Simulation summary

With PBE+D3(BJ), we obtain for KCl in Pm3̄m an average volume per atom of 26.5 Å³ per atom. When KCl (Fm-3m) is measured, the volume is 31.15 Å³/atom (diffraction).
Calculations on Si₃GeO₈ in P3m1 with DFT-PBEsol yield an average volume per atom of 18.0 Å³ per atom.
With MACE-MPA-0 (machine-learned potential), we obtain for cubic perovskite PbBaO₃ an average volume per atom of 16.5 Å³ per atom. Measurements on PbBaO3 (C2/m) find a volume of 15.47 Å³/atom (diffraction).
With GFN1-xTB (tight binding), we obtain for AlInPAs in P3m1 an average volume per atom of 23.6 Å³ per atom.
With PET-OMat-S (machine-learned potential), we obtain for NiPtGe₂ in Pmn2₁ an average volume per atom of 15.5 Å³ per atom.
With PET-OMat-S+D3(BJ) (machine-learned potential), we obtain for Bi₂Sb₂SeTe₅ in P2/m an average volume per atom of 31.8 Å³ per atom.
With PET-OMAD-S (machine-learned potential), we obtain for AlGaSe₃ in R3c an average volume per atom of 20.8 Å³ per atom.
With Stillinger-Weber (force field), we obtain for Cd₅SSe₄ in R3m an average volume per atom of 27.1 Å³ per atom.
With MACE-MPA-0 (machine-learned potential), we obtain for PbCdO₂ in P2₁/m (remark: doubtful: it relaxed to a cell whose proportions differ from the given one's by over 8%) an average volume per atom of 20.6 Å³ per atom.
Calculations on Pb₂Cs₂Cl₃Br₃ in Amm2 with PW91 yield an average volume per atom of 37.5 Å³ per atom.
With rev-vdW-DF2, we obtain for PtSnSe₄ in P2/c an average volume per atom of 24.0 Å³ per atom.
Calculations on ScNaCs₂F₆ in P4/mmm with DFT (LDA) yield an average volume per atom of 15.6 Å³ per atom.
With DFT-PBE, we obtain for ZrO₂ in P4₂/nmc an average volume per atom of 11.5 Å³ per atom. As measured, it has a volume of 11.13 Å³/atom (diffraction).
Calculations on SnCdP₂ in R3m with DFT-PBE yield an average volume per atom of 26.5 Å³ per atom.
Calculations on Sn₂GeSi₂₁ in Cm with DFT-PBEsol yield an average volume per atom of 21.1 Å³ per atom.
With SevenNet-l3i5 (machine-learned potential), we obtain for ZnMgSi₂N₄ in P2/m an average volume per atom of 8.8 Å³ per atom.
Calculations on NiCo₃Fe₂O₈ in R3̄m with PET-OMat-S (machine-learned potential) yield an average volume per atom of 10.0 Å³ per atom.
With revPBE, we obtain for fluorite-type MgF₂ an average volume per atom of 10.9 Å³ per atom. Experimentally, MgF2 (P42/mnm) has a volume of 10.73 Å³/atom (diffraction).
Calculations on berndtite (SnS₂) in P3̄m1 with PBE+D3(BJ) yield an average volume per atom of 22.5 Å³ per atom.
With EAM (force field), we obtain for CuAgTi₄ in P4/mmm an average volume per atom of 16.8 Å³ per atom.
Calculations on TiPbCa₂O₆ in I4/m with DFT-PBEsol yield an average volume per atom of 12.4 Å³ per atom.
With PW91, we obtain for In₂Al₂PAs₃ in Amm2 an average volume per atom of 25.4 Å³ per atom.
With DFT-PBE, we obtain for SrTiO3 in R3m an average volume per atom of 12.3 Å³ per atom. As measured, SrTiO3 (Pm-3m) has a volume of 11.91 Å³/atom (diffraction).
With MACE-MPA-0 (machine-learned potential), we obtain for In₆P₃Sb₂As in Cm an average volume per atom of 30.0 Å³ per atom.